DFT results

CoBi<sub>2</sub>O<sub>6</sub> in P-31m by WC (remark: doubtful: it includes the strain energy of another functional's geometry) → formation enthalpy -0.71 eV per atom
AuCuIn<sub>2</sub> in P3m1 by r²SCAN+rVV10 (remark: doubtful: it includes the strain energy of another functional's geometry) → formation enthalpy 0.07 eV per atom
Sn3Ge2Si7 in Cm, -1.2% uniaxial strain along [001] by GGA-PBEsol → volume 23.5 Å³/atom
Ni<sub>2</sub>PtCu<sub>4</sub>Al<sub>3</sub> in P3m1 by r²SCAN → volume 13.8 Å³/atom
Nb5Cr in P4/mmm by LDA → N(E) within ~0.2 eV of E<sub>F</sub> 1.329 states/eV per atom
CuSiPS in R3m by r²SCAN → CBM effective mass 0.33 mₑ
Cu<sub>3</sub>BiTe<sub>4</sub> in I-42m by OFR2 (remark: doubtful: it includes the strain energy of another functional's geometry) → formation enthalpy -0.07 eV per atom
bornhardtite (Co<sub>3</sub>Se<sub>4</sub>) by LDA (remark: doubtful: it includes the strain energy of another functional's geometry) → formation enthalpy -0.35 eV per atom [expt.: Co0.75Se (alloy, γ): formation enthalpy = -54.5 kJ/mol (298.15 K, recalculated from 700 K with estimated heat capacity, electrochemical cell EMF)]
Ta4TiFe in C2/m by GGA-PBEsol → lowest zone-centre optic mode frequency (negative when imaginary) 98.30 cm⁻¹
MnRe<sub>2</sub>O<sub>8</sub> in P-3m1, under biaxial strain of +1.5% in the (0001) plane, other dimensions fixed by HSE06+BSE (remark: not the ground state) → binding energy of the lowest Q = 0 exciton 1.353 eV, lowest bright exciton energy 2.895 eV, BSE refractive index at 589 nm 2.009
PF<sub>3</sub> in Ama2, under an applied pressure of 4 GPa by SG4 → calculated smallest valence-to-conduction band gap at the same k-point 5.778 eV
Hf<sub>2</sub>Co<sub>2</sub>Zn in P4/mbm by r²SCAN → N(E) within ~0.2 eV of E<sub>F</sub> 0.930 states/eV per atom
N in Cmcm, at 3 GPa by QSGW → calculated energy band gap 13.53 eV [expt.: N2 (Pa-3): optical gap = 8.5 eV (film, 6 K, VUV absorption)]
C<sub>22</sub>H<sub>2</sub>F<sub>10</sub>O<sub>2</sub>S<sub>3</sub> in P-1 by rVV10 → volume 12.4 Å³/atom [expt.: volume = 12.86 Å³/atom (150 K, diffraction)]
Zn3STe2 in P1 by GGA-PBEsol → volume 22.4 Å³/atom
δ-AuSn in P6<sub>3</sub>/mmc, under uniaxial strain of +1.5% in the [0001] direction, other dimensions fixed by GGA-PBEsol (remark: doubtful) → E(ε) − E(0) 2.669 meV/atom
LaAu4Sn3 in P4/mmm by PET-OMat-S (machine-learned potential) → lowest zone-centre optic mode frequency (negative when imaginary) -44.33 cm⁻¹
Pb<sub>6</sub>SSe<sub>4</sub>Te in P3m1, +2.4% (0001) biaxial strain by SevenNet-0 (machine-learned potential) → E(ε) − E(0) 5.023 meV/atom, average in-plane normal stress (+ tensile, − compressive) 1.141 GPa
MnSnSe<sub>4</sub> in P2/m, AFM ↑↓↑↓ by r²SCAN+rVV10 → N(E) within ~0.4 eV of E<sub>F</sub> 0.226 states/eV per atom, largest local spin magnetic moment μ<sub>spin</sub> 3.275 Bohr magnetons
Fe<sub>11</sub>Si<sub>5</sub> in Pm-3m by r²SCAN → elastic stiffness constant C<sub>44</sub> 151.6 GPa, largest local spin magnetic moment μ<sub>spin</sub> 2.828 Bohr magnetons, Poisson's ratio (Voigt–Reuss–Hill average) 0.062, longitudinal acoustic velocity (polycrystalline average) 5.348 km s⁻¹, transverse elastic wave velocity in the polycrystal 3.655 km s⁻¹, Debye characteristic temperature from elastic data 539.7 K
Pt<sub>3</sub>Pd<sub>4</sub> in R3, at the lattice parameters of Pt<sub>3</sub>Ni<sub>4</sub> by r²SCAN → average nearest-neighbour interatomic distance 2.612 Å, average nearest-neighbor distance at the 12-coordinate Pd site 2.629 Å
Co<sub>5</sub>AlSi<sub>4</sub> in P4/mmm by r²SCAN → formation enthalpy -0.45 eV per atom
Co<sub>5</sub>AlCu in I4mm by PET-OMat-S (machine-learned potential) (remark: without LO-TO splitting) → maximum zone-center phonon frequency (no LO-TO splitting) 318 cm⁻¹
Cs<sub>2</sub>MnF<sub>2</sub>Br<sub>4</sub> in I4/mmm, at the lattice parameters of Cs<sub>2</sub>MnF<sub>2</sub>Cl<sub>4</sub> by PBEsol+DMFT → largest paramagnetic-state d-shell local moment at long times 3.216 Bohr magnetons, largest instantaneous d-electron local moment 3.404 Bohr magnetons